WSnSe4 (space group Cm) by HSE12+SOC -> calculated electronic band gap 0.00 eV
monoclinic PtCuSc3 (space group No. 10) by HSE06 hybrid DFT -> calculated electronic band gap 0.00 eV
monoclinic C4H9P7 (space group No. 11) by rVV10 -> calculated electronic band gap 0.00 eV
Ruddlesden–Popper Cd2K3F7 by GW (G₀W₀@HSE06) -> calculated electronic band gap 7.43 eV
cubic Co2ZrMg (space group No. 225) by PBEsol+DMFT -> calculated electronic band gap 0.00 eV
tetragonal RuNiSrGe2 (space group No. 119), -0.8% isotropic strain within the (100) plane by DFT (PBEsol) -> calculated electronic band gap 0.00 eV
Ni3Pb (space group Pm-3m) by DFT (PBEsol) -> calculated electronic band gap 0.00 eV
hexagonal FeHfAs (space group No. 189), same cell size and shape as NbFeAs by HSE06 hybrid DFT (remark: doubtful: it relaxed to a cell whose proportions differ from the given one's by over 8%) -> calculated electronic band gap 0.00 eV
rhombohedral CdRbK3P2 (space group No. 160) by DFT (PBEsol) -> calculated electronic band gap 0.80 eV
monoclinic PbTl2HgBr4 (space group No. 12), -0.5% isotropic strain within the (100) plane by DD-PBE0 -> calculated electronic band gap 2.66 eV
orthorhombic Sn5STe4 (space group No. 44), +3% isotropic strain within the (100) plane by HSE06 hybrid DFT -> calculated electronic band gap 0.28 eV
monoclinic MoWY2Ge2C (space group No. 8), uniaxial [001] strain of +3%, laterally clamped by r2SCAN meta-GGA -> calculated electronic band gap 0.00 eV
orthorhombic InAg6Mg5 (space group No. 71) by HISS -> calculated electronic band gap 0.00 eV
rock-salt cesium fluoride (space group No. 225) by GW (G₀W₀@PBEsol) -> calculated electronic band gap 8.28 eV; vs expt.: band gap 9.9 eV
monoclinic Al2B4SbAs5 (space group No. 8) by rSCAN -> calculated electronic band gap 0.00 eV
HgZnSeTe (space group Pmn21), +1% uniaxial strain along [100] by HSE06 hybrid DFT -> calculated electronic band gap 0.56 eV
trigonal Li14P2N6O3 (space group No. 147), -1.2% isotropic strain within the (0001) plane by r2SCAN meta-GGA -> calculated electronic band gap 4.54 eV
hexagonal CuW2 (space group No. 194) by r2SCAN meta-GGA -> calculated electronic band gap 0.00 eV
ZrMo2SnSe8 (space group P2/m), at 2 GPa by HSE06 hybrid DFT -> calculated electronic band gap 0.00 eV
In2GaAlO6 (space group Cm) by GW (G₀W₀@PBE) -> calculated electronic band gap 3.28 eV
cubic Pt7Co (space group No. 225) by r2SCAN meta-GGA -> calculated electronic band gap 0.00 eV
trigonal Hg2SrBaSb2 (space group No. 164) by WC -> calculated electronic band gap 0.00 eV
trigonal mercury sulfide (space group No. 152) by r2SCAN meta-GGA -> calculated electronic band gap 0.00 eV; vs expt.: band gap 2.1 eV (red HgS)
Mg2SnO4 (space group C2/m) by RS-DDH -> calculated electronic band gap 5.14 eV
Mo3Si5Ge (space group C2) by r2SCAN+SOC (remark: doubtful: the gap is so narrow that the bands may be crossed or inverted) -> calculated electronic band gap 0.11 eV
COS (space group R3m) by DD-PBE0 -> calculated electronic band gap 8.53 eV
orthorhombic NbGeO4 (space group No. 65), -1% isotropic strain within the (001) plane by HSE06 hybrid DFT -> calculated electronic band gap 0.00 eV
AgCdGaTe2Se (space group Cc), +3% biaxial strain in the (100) plane by HSE06 hybrid DFT -> calculated electronic band gap 0.89 eV
trigonal GaNbZrC (space group No. 156), ordered, space group P3m1, 33% unlike pairs by r2SCAN meta-GGA -> calculated electronic band gap 0.00 eV
Mg4Te2I3Br (space group Cm) by PBEsol+D3 -> calculated electronic band gap 1.48 eV
monoclinic SbSeCl (space group No. 11) by rVV10 -> calculated electronic band gap 0.69 eV
orthorhombic BiNS2F6 (space group No. 65) by rev-vdW-DF2 -> calculated electronic band gap 1.38 eV